Compound	Symmetry	Method	Result	experiment
AlRe2	No. 139	rev-vdW-DF2	a 2.986 Å; cell parameter along the c axis 9.622 Å	a = 2.98, c = 9.58 Å (powder)
InBiBa2Se5	No. 36	HSE06+D3	a 4.266 Å; unit-cell parameter b 18.818 Å; cell parameter along the c axis 13.002 Å	a = 4.328, b = 19.117, c = 13.181 Å (293 K, diffraction, on the paper's own axes)